First-principles data

Formula	Space group	Case	Method	Remark	Result	measured
C<sub>6</sub>H<sub>8</sub>B<sub>2</sub>Te<sub>4</sub>	P-1, #2	-	DFT (LDA)	-	hole conductivity effective mass (directional harmonic mean) 1.523 m0	-
CeRu2As2	I4/mmm, no. 139	+2% (001) biaxial strain	DFT-PBEsol	-	a-axis length 4.225 Å; c-axis lattice parameter 10.03 Å; ρ<sub>calc</sub> 9.129 g/cc; average nearest-neighbour interatomic distance 2.603 Å; shortest Ru–neighbor distance in the first coordination shell 2.441 Å; distance from ruthenium to the furthest atom in its first coordination sphere 2.441 Å	unstrained CeRu2As2 (I4/mmm): a = 4.17, c = 10.387 Å (300 K, powder XRD)
TiCoB<sub>2</sub>	P2<sub>1</sub>/c, #14	-	PET-OMat-S (machine-learned potential)	-	E<sub>f</sub> -0.56 eV per atom	-
LaScO<sub>2</sub>Se	Cmcm, #63	+1.2% uniaxial strain along [100]	MACE-MPA-0 (machine-learned potential)	-	cell volume per atom 18.4 Å³ per atom	-
ordered Ba<sub>0.5</sub>Sr<sub>0.5</sub>Ga	C2, #5	-	AM05	-	calculated E<sub>g</sub> 0.00 eV	-
HfTi<sub>3</sub>Si<sub>2</sub>Ge<sub>2</sub>	Pm, #6	+1% uniaxial strain along [001]	DFT-PBEsol	-	cell volume per atom 15.7 Å³ per atom	-
AgCuAl<sub>4</sub>	C2/m, #12	-	r2SCAN+SOC	-	density of states N(E) averaged over approximately E<sub>F</sub> ± 0.2 eV 0.332 states/eV per atom	-
YAlTa<sub>2</sub>O<sub>8</sub>	P2, #3	-	r2SCAN+rVV10	doubtful: it includes the strain energy of another functional's geometry	E<sub>f</sub> -3.40 eV per atom	-
magnesium monosulfide	P3m1, #156	-	DFT-r2SCAN	-	a-axis length 4.010 Å; c-axis lattice parameter 45.62 Å; ρ<sub>calc</sub> 2.062 g/cc; average nearest-neighbour interatomic distance 2.451 Å; minimum nearest-neighbour distance for Mg 2.448 Å	MgS (Fm-3m): density 2.66 g/cm³ (calculated from X-ray cell)
silver antimony disulfide	Pnma, #62	-	DFT-HSE06	-	cell volume per atom 23.9 Å³ per atom	AgSbS2 (C2/c): volume 23.17 Å³/atom (diffraction)
TiIrO<sub>3</sub>	R3c, #161	-	DFT-PBEsol	-	total magnetic moment per atom 0.17 μB per atom	-
LiCs$_{2}$SbCl$_{6}$	Fm$\bar{3}$m, #225	-	PET-OMAD-S (machine-learned potential)	-	polycrystalline longitudinal elastic wave velocity v<sub>l</sub> 3.227 km/s; shear sound speed (polycrystalline) 1.802 km/s; Θ<sub>D</sub> (elastic) 196.5 K	-
wolframite indium orthoniobate	-	+0.8% uniaxial strain along [100]	DFT-HSE06	-	calculated lowest direct band-gap energy E<sub>dir</sub> 4.936 eV	-
Y<sub>3</sub>GaO<sub>6</sub>	R3, #146	-	CHGNet 0.3.0 (machine-learned potential)	-	bulk modulus B 135 GPa	-
NiPd<sub>5</sub>Si<sub>3</sub>	I-4m2, #119	-1.5% uniaxial strain along [100]	HSEsol	-	density of states N(E) averaged over approximately E<sub>F</sub> ± 0.2 eV 0.315 states/eV per atom; strain energy E<sub>s</sub> 1.686 meV atom⁻¹; uniaxial normal stress (compression negative) 1.112 GPa	-
thortveitite-type indium pyrosilicate	-	-4.5% biaxial strain in the (010) plane, other dimensions held	DFT (LDA)	-	calculated E<sub>g</sub> 3.44 eV	-